Q: What does WC give for Sc<sub>15</sub>RuN<sub>16</sub> (No. 229) (remark: doubtful: the smearing may have much effect on the result)?
A: The largest spin moment on one atom is 0.001 μB.

Task: estimate the mBJ result for a neutral Ga vacancy defect (Vac<sub>Ga</sub>) (site 2 of 2) in Ga<sub>2</sub>B<sub>3</sub>N<sub>5</sub> (No. 8) (30 atoms per supercell).
Answer: net spin moment of the cell 3 μB and largest spin moment on one atom 0.589 μB

Q: What does HSE give for the (100) face of BaI<sub>4</sub> (No. 2) (23.0 Å thick layer)?
A: The electron affinity is 4.24 eV.

Q: What does r²SCAN give for CaYLuO<sub>4</sub> (No. 36)?
A: The density is 6.333 g/cm³, the mean distance to the nearest neighbour is 2.229 Å, the lattice constant a is 3.271 Å, the lattice constant b is 10.89 Å, the lattice constant c is 10.83 Å and the mean distance from Lu to its 6 nearest neighbours is 2.250 Å.

Q: What does HSE give for Y<sub>2</sub>SiS (No. 141)?
A: The bulk modulus is 78 GPa.

Q: What does r²SCAN give for the (11-20) face of Mg<sub>2</sub>HgZnS<sub>4</sub> (No. 156) (8.0 Å thick layer)?
A: The ionization energy is 6.33 eV.

Q: What does PET-OMat-S (machine-learned potential) give for In substituting for Ge (site 12 of 12) in SnGe12Si3 (Pm) (1 in 24)?
A: The substitution energy is 0.86 eV.

Task: estimate the GGA-PBEsol result for YZn<sub>2</sub>Ga (No. 194).
Answer: bulk modulus 81 GPa

Task: estimate the GGA-PBEsol result for H substituting for O (H<sub>O</sub>) (site 1 of 2) in MgAl<sub>2</sub>TiO<sub>6</sub> (No. 146) (1 of 24 replaced).
Answer: net spin moment of the cell 1 μB and largest spin moment on one atom 0.466 μB

Task: estimate the r²SCAN result for ScRhPtSn (No. 119).
Answer: density of states within about 0.4 eV of the Fermi level 0.436 states/eV per atom

Task: estimate the GGA-PBEsol result for CoAg<sub>3</sub>Zn<sub>4</sub> (No. 123).
Answer: density of states within about 0.2 eV of the Fermi level 0.333 states/eV per atom, shear modulus (Hill average) 45.66 GPa, Young's modulus (Hill average) 122.1 GPa, elastic constant C11 188.1 GPa, elastic constant C12 84.21 GPa and elastic constant C13 110.9 GPa

Task: estimate the r²SCAN result for the (10-11) face of ilmenite-type magnesium titanium trioxide (4.2 Å thick layer).
Answer: electron affinity 1.77 eV

Q: What does HSE give for a neutral B vacancy defect (Vac<sub>B</sub>) in MgRh<sub>2</sub>PdB (No. 123) (30 atoms per supercell)?
A: The density of states within about 0.4 eV of the Fermi level is 0.681 states/eV per atom.

Task: estimate the SCAN+rVV10 result for the (001) surface of NbMoSi (Pnma) (16.1 Å film).
Answer: calculated band gap 0.00 eV

Q: What does HISS give for the (001) face of SrNi<sub>2</sub>In<sub>2</sub> (No. 12) (9.6 Å thick layer) (remark: doubtful: it includes the strain energy of another functional's geometry)?
A: The surface energy is 1.04 J/m2.

Q: What does B3PW91 give for In substituting for Ga (In<sub>Ga</sub>) (site 3 of 6) in Ga<sub>6</sub>AlP<sub>6</sub>As (No. 160) (1 of 18 replaced)?
A: The calculated widest gap near the Fermi level is 2.456 eV and the calculated gap between filled and empty levels is 2.456 eV.

Task: estimate the r²SCAN result for Sr substituting for U (Sr<sub>U</sub>) in UWB<sub>4</sub> (No. 65) (1 of 4 replaced) (remark: doubtful).
Answer: substitution energy 1.99 eV

Task: estimate the LDA result for the (11-20) face of ScAuGa (No. 194) (4.4 Å thick layer) (remark: doubtful: it includes the strain energy of another functional's geometry).
Answer: surface energy 1.73 J/m2

Q: What does rMS-RPBEl give for the (110) surface of Cu2HgSiS2Se2 (Fmm2) (13.9 Å film)?
A: The electron affinity is 5.19 eV.

Task: estimate the r²SCAN result for In substituting for Zr in monoclinic ZrO2 (P21/c) (1 in 16).
Answer: net spin moment of the cell 1 μB and largest spin moment on one atom 0.118 μB

Measurements on InP (phase not stated) find a band gap of 1.35 eV (direct, unstrained).
Task: estimate the HSE result for the (001) face of InP (indium monophosphide) (No. 136) (14.6 Å thick layer).
Answer: calculated band gap 1.47 eV

Task: estimate the r²SCAN result for the (010) face of GdSi (gadolinium monosilicide) (No. 62) (5.8 Å thick layer).
Answer: net magnetic moment 3.73 μB/atom

In the lab, bulk BaNb2O6 (C2221) shows a band gap of 3.77 eV (powder, diffuse reflectance).
Q: What does HSEsol give for the (100) face of BaNb<sub>2</sub>O<sub>6</sub> (barium metaniobate) (No. 55) (12.1 Å thick layer)?
A: The calculated band gap is 3.69 eV.

Q: What does GGA-PBEsol give for the neutral C interstitial (C<sub>i</sub>) in HfMn<sub>4</sub>Ga (No. 216) (24 atoms per supercell)?
A: The density of states within about 0.4 eV of the Fermi level is 1.171 states/eV per atom, the spin polarisation near the Fermi level is 2.74 %, the net spin moment of the cell is 2.672 μB and the largest spin moment on one atom is 0.695 μB.

Task: estimate the HSE result for a neutral Li-on-Ir antisite defect (Li<sub>Ir</sub>) in LiNbIrAl (No. 216) (32-atom supercell, elemental reference states) (remark: doubtful: it includes the strain energy of another functional's geometry).
Answer: formation energy 6.06 eV

Q: What does sX-LDA give for InGa<sub>5</sub>P<sub>3</sub>As<sub>3</sub> (No. 25)?
A: The calculated widest gap near the Fermi level is 1.332 eV and the calculated gap between filled and empty levels is 1.332 eV.

Task: estimate the LDA result for WTiO<sub>4</sub> (No. 26).
Answer: density of states within about 0.4 eV of the Fermi level 0.465 states/eV per atom

Q: What does HSE give for the neutral O interstitial (O<sub>i</sub>) in Y<sub>2</sub>Zn<sub>5</sub>Si (No. 11) (32 atoms per supercell)?
A: The density of states within about 0.4 eV of the Fermi level is 0.275 states/eV per atom.

Q: What does HSE give for S substituting for N (S<sub>N</sub>) in Ti<sub>3</sub>Zn<sub>3</sub>N (No. 227) (1 of 4 replaced)?
A: The density of states within about 0.4 eV of the Fermi level is 0.492 states/eV per atom.

Task: estimate the r²SCAN+D3(BJ) result for SrLa<sub>2</sub>SnO<sub>6</sub> (No. 14) (remark: doubtful).
Answer: hole mass (harmonic mean over directions) 1.874 m_e

Q: What does MACE-MPA-0 (machine-learned potential) give for In<sub>4</sub>GaP<sub>4</sub>As (No. 44)?
A: The shear modulus (Hill average) is 28.31 GPa, the Young's modulus (Hill average) is 74.25 GPa, the Poisson's ratio (Hill average) is 0.312, the Vickers hardness (empirical estimate) is 4.274 GPa, the longitudinal speed of sound in a polycrystal is 4.721 km/s and the transverse speed of sound in a polycrystal is 2.470 km/s.

Task: estimate the LDA result for a neutral Cu self-interstitial (Cu<sub>i</sub>) in Ag<sub>3</sub>Cu (No. 129) (32 atoms per supercell).
Answer: density of states within about 0.4 eV of the Fermi level 0.273 states/eV per atom